Task: estimate the DFT-PBEsol result for BaRhSO$_6$ (P312, trigonal) (+2.25% shear, axes [0001] and [11-20]).
Answer: net magnetic moment 0.1 μB per atom

Task: estimate the vdW-DF2 result for NaLiPb$_2$Cl$_6$ (R3, rhombohedral).
Answer: calculated smallest direct gap 3.991 eV

Q: What does DFT-r2SCAN give for Ti$_4$PbSiN$_2$ (P-6m2, hexagonal) (using the Ti$_4$SnSiN$_2$ cell parameters)?
A: The density of states within about 0.2 eV of the Fermi level is 0.599 states/eV per atom, the shear modulus (Hill average) is 87.47 GPa, the Young's modulus (Hill average) is 225.4 GPa, the elastic constant C11 is 269.1 GPa, the elastic constant C12 is 102.4 GPa and the elastic constant C13 is 142.5 GPa.

Task: estimate the SevenNet-l3i5 (machine-learned potential) result for LaAuCu$_2$ (R3m, rhombohedral).
Answer: formation energy -0.4 eV per atom

Q: What does TASK give for CuSiBiS (R3m)?
A: The hole mass (harmonic mean over directions) is 0.217 m_e and the median energy of the optical transitions is 4.000 eV.

Task: estimate the DFT-r2SCAN result for Ti$_3$NbFe (C2/m, monoclinic).
Answer: shortest distance from Fe to its first shell of neighbours 2.519 Å and longest distance from Fe to its first shell of neighbours 2.610 Å

Q: What does r2SCAN+D3(BJ) give for N (nitrogen) (P2$_1$, monoclinic)?
A: The lattice constant a is 3.492 Å, the lattice constant b is 6.502 Å, the lattice constant c is 3.791 Å, the density is 1.197 g/cm³, the mean distance to the nearest neighbour is 1.107 Å and the β of the conventional cell is 115.5 °.
As measured, N2 (solid, Pa-3) has a density of 1.026 g/cm³ (solid, low temperature).

Task: estimate the DFT-HSE06 result for chalcopyrite-type CuPN$_2$ (-2.4% [001] uniaxial strain).
Answer: mean transverse strain 0.962 %

Q: What does vdW-DF-C09 give for Hg$_3$Cd$_2$S$_5$ (R3m, rhombohedral) (using the Pb$_3$Cd$_2$S$_5$ cell parameters) (remark: doubtful: the gap is so narrow that the bands may be crossed or inverted)?
A: The calculated smallest direct gap is 0.134 eV.

Q: What does PET-OMAD-S (machine-learned potential) give for InGaP$_2$ (P3m1, trigonal) (biaxially strained by -4.5% in the (0001) plane, cell otherwise fixed)?
A: The energy relative to the unstrained cell is 53.05 meV/atom and the mean in-plane stress, positive in tension is -9.123 GPa.

Task: estimate the MACE-MPA-0 (machine-learned potential) result for Ru$_2$Co$_4$Cu (R3m, rhombohedral) (remark: without LO-TO splitting).
Answer: highest zone-center phonon frequency 234 cm⁻¹

Q: What does ωB97X give for C$_8$H$_{18}$N$_2$O$_4$ (C2/m, monoclinic)?
A: The calculated band gap is 12.0 eV.

Q: What does vdW-DF-C09 give for C18H14N2S4 (P21/c) (+0.5% biaxial strain in the (100) plane) (remark: doubtful)?
A: The mean electron effective mass is 3.52 electron masses.

Task: estimate the WC result for InScBi (P4/nmm, tetragonal) (using the MgScBi cell parameters).
Answer: calculated band gap 0.0 eV

Task: estimate the DFT-PBEsol result for Sr$_3$CaSe$_4$ (Pm-3m, cubic) (+1.12% shear, axes [110] and [001]).
Answer: mean distance to the nearest neighbour 3.066 Å, shortest distance from Sr to its first shell of neighbours 3.066 Å and longest distance from Sr to its first shell of neighbours 3.066 Å

Q: What does DFT-r2SCAN give for CrRu2MgZn (Pmmn)?
A: The density of states within about 0.4 eV of the Fermi level is 0.673 states/eV per atom.

Q: What does BEEF-vdW give for W$_3$MoSi$_2$ (Fmm2, orthorhombic) (+2% [100] uniaxial strain)?
A: The calculated band gap is 0.0 eV.

Q: What does MACE-MPA-0 (machine-learned potential) give for Hf$_4$ZrFe$_5$ (P4/mmm, tetragonal) (remark: without LO-TO splitting)?
A: The highest zone-center phonon frequency is 244 cm⁻¹.

Q: What does PBE0@PBE give for beta-beryllia ((001) biaxial strain, ε = -0.5%)?
A: The calculated band gap is 9.8 eV.
When unstrained BeO (wurtzite, P63mc) is measured, the band gap is 10.6 eV.

Task: estimate the DFT-r2SCAN result for Mg$_3$TeSe$_2$ (Immm, orthorhombic).
Answer: calculated band gap 1.4 eV

Task: estimate the PBEsol+D4 result for CsHS (cesium hydrogen sulfide) (P2$_1$/m, monoclinic).
Answer: formation energy -0.9 eV per atom
In the lab, CsHS (Pm-3m) shows a formation enthalpy of -263.2 kJ/mol, or -0.9093 eV/atom.

Task: estimate the DFT-r2SCAN result for Nb$_2$TaAu$_2$ (I4/mmm, tetragonal) (using the Nb$_2$VAu$_2$ cell parameters).
Answer: elastic constant C33 320.4 GPa, elastic constant C44 90.00 GPa, Poisson's ratio (Hill average) 0.353, longitudinal speed of sound in a polycrystal 4.790 km/s, transverse speed of sound in a polycrystal 2.281 km/s and elastic Debye temperature 298.3 K

Task: estimate the DFT-PBEsol result for Nb$_3$Pt$_5$ (P4/mmm, tetragonal).
Answer: density of states within about 0.2 eV of the Fermi level 0.638 states/eV per atom, shear modulus (Hill average) 114.9 GPa, Young's modulus (Hill average) 299.6 GPa, elastic constant C11 441.6 GPa, elastic constant C12 113.9 GPa and elastic constant C13 193.0 GPa

Q: What does evGW0@r2SCAN give for a 2D sheet of Ge$_2$SeTe (ε$_{xx}$ = +3%, other strain components zero, x ∥ shortest lattice vector)?
A: The calculated band gap is 1.2 eV.

Q: What does DFT-r2SCAN give for ZrHfO$_4$ (R-3m, rhombohedral)?
A: The lattice constant a is 3.580 Å, the lattice constant c is 17.54 Å, the density is 8.541 g/cm³ and the mean distance to the nearest neighbour is 2.183 Å.

Q: What does DFT (LDA) give for Ba$_4$O$_2$TeSe (Amm2, orthorhombic) (remark: doubtful: it includes the strain energy of another functional's geometry)?
A: The formation energy is -2.3 eV per atom.

Task: estimate the HSE12s result for NbMo (Pm-3m, cubic).
Answer: calculated band gap 0.0 eV

Q: What does LAK give for a 2D sheet of ScSb$_3$Se$_4$Te$_2$ (uniaxial ΔL/L$_0$ = +2% along the in-plane direction orthogonal to a shortest lattice vector)?
A: The hole mass (harmonic mean over directions) is 0.569 m_e.

Task: estimate the HSE06+D3 result for C$_8$H$_6$Se$_2$ (P2$_1$/c, monoclinic) (1 GPa).
Answer: density 2.320 g/cm³, mean distance to the nearest neighbour 1.213 Å, shortest distance from Se to its first shell of neighbours 1.848 Å, longest distance from Se to its first shell of neighbours 1.871 Å and change in volume -8.213 %

Task: estimate the DFT-r2SCAN result for IrSn$_2$ (Fm-3m, cubic) ((110) biaxial strain, ε = +1.5%).
Answer: calculated band gap 0.0 eV
In the lab, unstrained IrSn2 (Fm-3m) shows a band gap of 0 eV (a metal, no gap).

Q: What does DFT-PBEsol give for MnFeCo$_3$PtNi$_2$ (P2/m, monoclinic) ((001) biaxial strain, ε = +2.4%)?
A: The calculated band gap is 0.0 eV.

Task: estimate the PET-OMAD-S (machine-learned potential) result for Sr$_2$ZnAg$_4$Ga$_3$ (P-4m2, tetragonal).
Answer: lowest optical phonon at the zone centre (negative if imaginary) 41.80 cm⁻¹